DFT results

cubic La₆AlInN₂ (space group Fm3̄m) was studied in optB88-vdW, where its calculated bandgap equals 0.00 eV. In the lab, ZnTe (F-43m) shows a band gap of 2.26 eV. ZnTe (space group F-43m) was studied in HSE06+D3(BJ), where its calculated bandgap equals 2.25 eV. rhombohedral GaAlN₂ (space group R3m) (biaxially strained by +1.6% in the (0001) plane) was studied in PBEsol, where its calculated bandgap equals 2.48 eV. Within PBEsol, tetragonal In₄As₃Sb (space group I4̄2m) is found to have a calculated bandgap of 0.00 eV. tetragonal YGaN₂ (space group P4̄m2) was studied in HSE06@PBE, where its calculated bandgap equals 1.57 eV. Within WC, antifluorite disodium selenide (space group Fm3̄m) is found to have a calculated bandgap of 2.00 eV. Within r2SCAN, cubic sodium tetraselenoantimonate is found to have a calculated bandgap of 1.41 eV. tetragonal TiMoC (space group I4₁md) was studied in revPBE, where its calculated bandgap equals 0.00 eV. Experiment gives PbF2 (cubic, Fm-3m) at ambient pressure a band gap of 5.0 eV. Within GW (G0W0@PBEsol), fluorite-type plumbous fluoride (under 10 GPa pressure) is found to have a calculated bandgap of 6.30 eV. Measurements on CdSe (P63mc) find a band gap of 1.74 eV (α, 298 K). Within revTPSS, wurtzite CdSe (space group P63mc) is found to have a calculated bandgap of 0.81 eV. Within HSE06@PBE, trigonal GaAl₂P₃ (space group P3m1) is found to have a calculated bandgap of 2.26 eV. hexagonal InAg₂Sb (space group P6̄m2) was studied in PBE, where its calculated bandgap equals 0.00 eV. tetragonal B₂NAs (space group P4̄m2) (+3% strain applied along the [110] axis) was studied in revPBE, where its calculated bandgap equals 0.00 eV. In experiments on KTaO3 (Pm-3m), the band gap is 3.5 eV (n-type). Within SCAN, cubic potassium metatantalate (space group Pm3̄m) (biaxially strained by +1.5% in the (001) plane) is found to have a calculated bandgap of 2.43 eV. Within HSE03, ScInAlN3 (space group P3m1) (+2% uniaxial strain along [0001]) is found to have a calculated bandgap of 2.55 eV. Within PBEsol, cubic ZrMo (space group Pm3̄m) is found to have a calculated bandgap of 0.00 eV. In the lab, CdF2 (Fm-3m) shows a band gap of 8.0 eV (cubic fluorite). Within HSE06, fluorite cadmium difluoride (space group Fm3̄m) is found to have a calculated bandgap of 5.22 eV. In experiments on unstrained Cu3Sn (Cmcm), the band gap is 0 eV (metallic, no gap). Within PBE, hexagonal Cu₃Sn (space group P6₃/mmc) (lattice fixed to that of Ni₃Sn) is found to have a calculated bandgap of 0.00 eV. Experiment gives GaAs (F-43m) a band gap of 1.42 eV (300 K, bulk). Within r2SCANh, zinc-blende gallium monoarsenide is found to have a calculated bandgap of 1.47 eV. As measured, MgZn2O3 (alloy, P63mc) has a band gap of 3.99 eV (film, optical transmission). tetragonal MgZn₂O₃ (space group I4̄m2) (biaxially strained by -1% in the (100) plane) was studied in HSE06@PBE, where its calculated bandgap equals 3.25 eV. Within HSE06@PBE, hexagonal trilithium arsenide (space group P6₃/mmc) (lattice fixed to that of Li₃P) is found to have a calculated bandgap of 1.02 eV. L12 ZrIr3 (space group Pm-3m) (+3% biaxial strain in the (001) plane, other dimensions held) was studied in revPBE, where its calculated bandgap equals 0.00 eV. Within PBE0, Si2GeSn (space group Pmm2) (+2.25% biaxial strain in the (001) plane, other dimensions held) (remark: doubtful: the step to a band edge, which was taken from another method's bands, may not hold here) is found to have a calculated bandgap of 1.19 eV. Within GW (G0W0@PBE), tetragonal MgHgS₂ (space group P4̄m2) (-2% strain applied along the [001] axis) is found to have a calculated bandgap of 1.98 eV. Within LAK, B2 AlIr (space group Pm-3m) is found to have a calculated bandgap of 0.00 eV. hexagonal BaAu₂ (space group P6/mmm) (biaxially strained by -0.5% in the (101̄0) plane) was studied in r2SCAN, where its calculated bandgap equals 0.00 eV. Experimentally, NaRhO2 (R-3m) has a band gap of 1.8 eV (298 K, UV-vis diffuse reflectance). O3-NaRhO₂ was studied in WC, where its calculated bandgap equals 1.23 eV. Measurements on unstrained ZnO (zinc blende, F-43m) find a band gap of 3.27 eV. B3 zinc monoxide ((001) plane strained biaxially by +2.4%, remaining dimensions unchanged) was studied in PBEsol, where its calculated bandgap equals 0.47 eV. As measured, SiC (F-43m) has a band gap of 2.36 eV (3C, 300 K). Within HSE06, 3C-SiC (space group F-43m) is found to have a calculated bandgap of 2.25 eV. When LaRh3B2 (P6/mmm) is measured, the band gap is 0 eV (CaCu5 type, a metal, no gap). LaRh3B2 (space group P6/mmm) was studied in r2SCAN, where its calculated bandgap equals 0.00 eV. Within GW (G0W0@PBE), cubic perovskite potassium trifluoromagnesate (under 9 GPa pressure) is found to have a calculated bandgap of 12.25 eV. Measurements on unstrained LiCl (Fm-3m) find a band gap of 9.4 eV. Within GW (G0W0@LDA), B1 lithium chloride (biaxially strained by +3.6% in the (001) plane) is found to have a calculated bandgap of 8.85 eV.